Hf3MgO4 in Pm-3m / GGA-PBEsol / ΔE_f -2.12 eV per atom
AuCsSe3 in C2/c / r²SCAN / cell volume per atom 33.0 Å³/atom [measured: volume = 31.67 Å³/atom (diffraction)]
WTiNbSi6 in P2 / GGA-PBEsol / ΔE_f -0.59 eV per atom
yttrium diboride in Cmcm / HSE / density of states N(E) averaged over approximately E_F ± 0.2 eV 0.283 states/eV per atom